Calculated properties

We ran PBEsol on Cr replacing vanadium in calcium metavanadate (CaV$_{2}$O$_{6}$) (C2/m) (1 of 6 replaced) and found that its lattice constant a is 10.47 Å, its length of lattice vector b is 3.632 Å, its lattice parameter c is 7.093 Å, its mean dopant–neighbour distance over the 5 closest atoms is 1.791 Å and its ΔV/V (per-atom volumes) is -2.480 %.

We ran r2SCAN on SrCa$_{2}$NSb (P4/mmm) and found that its lattice constant a is 4.885 Å, its lattice parameter c is 5.142 Å, its density ρ is 4.108 g cm⁻³, its average nearest-neighbor distance ⟨d$_{NN}$⟩ is 2.670 Å and its average distance from Ca to its 2 nearest neighbors is 2.442 Å.

When Br replacing O (next to 1 Cu) in distrontium cuprate (Sr$_{2}$CuO$_{3}$) (Immm) (1 of 15 replaced) is calculated with r2SCAN, the lattice constant a is 3.547 Å, the length of lattice vector b is 4.004 Å, the lattice parameter c is 12.90 Å, the d$_{avg}$ (doped site to nearest atom) is 2.392 Å and the ΔV/V (per-atom volumes) is 5.527 %.

We ran HSE06 on Fe replacing Al in yttrium orthoaluminate (YAlO$_{3}$) (Pnma) (1 of 8 replaced) and found that its lattice constant a is 5.368 Å, its length of lattice vector b is 7.392 Å, its lattice parameter c is 5.182 Å, its mean dopant–neighbour distance over the 6 closest atoms is 1.989 Å and its ΔV/V (per-atom volumes) is 1.503 %.

When Mn replacing Sc in 2H-ScCuO$_{2}$ (1 of 8 replaced) is calculated with r2SCAN, the lattice constant a is 3.201 Å, the lattice parameter c is 11.40 Å, the mean dopant–neighbour distance over the 6 closest atoms is 2.071 Å and the ΔV/V (per-atom volumes) is -1.376 %.

We ran r2SCAN on Fe replacing Pd in CoPdNi$_{2}$ (P$\bar{6}$m2) (1 of 9 replaced) and found that its lattice constant a is 2.570 Å, its lattice parameter c is 8.241 Å, its mean dopant–neighbour distance over the 12 closest atoms is 2.585 Å and its ΔV/V (per-atom volumes) is -0.771 %.

We ran r2SCAN+D3(BJ) on S replacing Se (next to 1 In) in YInSe$_{3}$ (R3m) (1 of 21 replaced) and found that its lattice constant a is 4.132 Å, its lattice parameter c is 28.89 Å, its d$_{avg}$ (doped site to nearest atom) is 2.434 Å and its ΔV/V (per-atom volumes) is -0.577 %.

When AsSe$_{2}$ (C2/m) is calculated with r2SCAN+D3(BJ), the lattice constant a is 15.68 Å, the length of lattice vector b is 3.849 Å, the lattice parameter c is 12.02 Å, the density ρ is 5.216 g cm⁻³, the average nearest-neighbor distance ⟨d$_{NN}$⟩ is 2.382 Å and the cell angle beta (conventional cell) is 125.2 °.

When Au replacing Ni in Mn$_{2}$Rh$_{9}$Ni (P4/mmm) (1 of 4 replaced) is calculated with r2SCAN (remark: doubtful), the lattice constant a is 3.793 Å, the lattice parameter c is 11.39 Å, the mean dopant–neighbour distance over the 12 closest atoms is 2.725 Å and the ΔV/V (per-atom volumes) is 0.973 %.

We ran PBEsol on a thin (001)-oriented layer of RuIr$_{3}$Co (~10 Å thick, indexed on the ordered crystal's axes) and found that its lattice constant a is 2.694 Å, its length of lattice vector b is 9.737 Å, its average nearest-neighbor distance ⟨d$_{NN}$⟩ is 2.569 Å and its vertical height h between the lowest and highest atoms is 8.159 Å.

Experimentally, Cu3AsSe4 (I-42m) has a density of 5.61 g/cm³. We ran r2SCAN on Cu$_{3}$AsSe$_{4}$ (Pmm2) and found that its lattice constant a is 4.056 Å, its length of lattice vector b is 7.879 Å, its lattice parameter c is 5.418 Å, its density ρ is 5.576 g cm⁻³, its average nearest-neighbor distance ⟨d$_{NN}$⟩ is 2.386 Å and its average distance from As to its 4 nearest neighbors is 2.498 Å.

When Hf replacing Fe in CsCl-type iron monoaluminide (1 of 16 replaced) is calculated with PBEsol, the lattice constant a is 2.878 Å, the mean dopant–neighbour distance over the 8 closest atoms is 2.673 Å and the ΔV/V (per-atom volumes) is 3.511 %.

We ran r2SCAN on a freestanding sheet of Cu$_{2}$MoSe$_{4}$ and found that its lattice constant a is 5.544 Å and its vertical height h between the lowest and highest atoms is 2.799 Å.

We ran r2SCAN on Mg$_{3}$CdZn$_{2}$S$_{6}$ (Cm) and found that its lattice constant a is 13.12 Å, its length of lattice vector b is 3.954 Å and its lattice parameter c is 11.25 Å.

In the lab, TiFeCoSn (F-43m) shows a = 6.069 Å (polycrystal, 295 K, powder XRD). We ran r2SCAN on TiFeCoSn (F-43m) (remark: doubtful) and found that its lattice constant a is 6.074 Å, its density ρ is 8.338 g cm⁻³, its average nearest-neighbor distance ⟨d$_{NN}$⟩ is 2.630 Å and its minimum nearest-neighbour distance is 2.630 Å.

When Ge3Si3N8 (Cc) is calculated with r2SCAN, the lattice constant a is 7.998 Å, the length of lattice vector b is 13.85 Å and the lattice parameter c is 5.766 Å.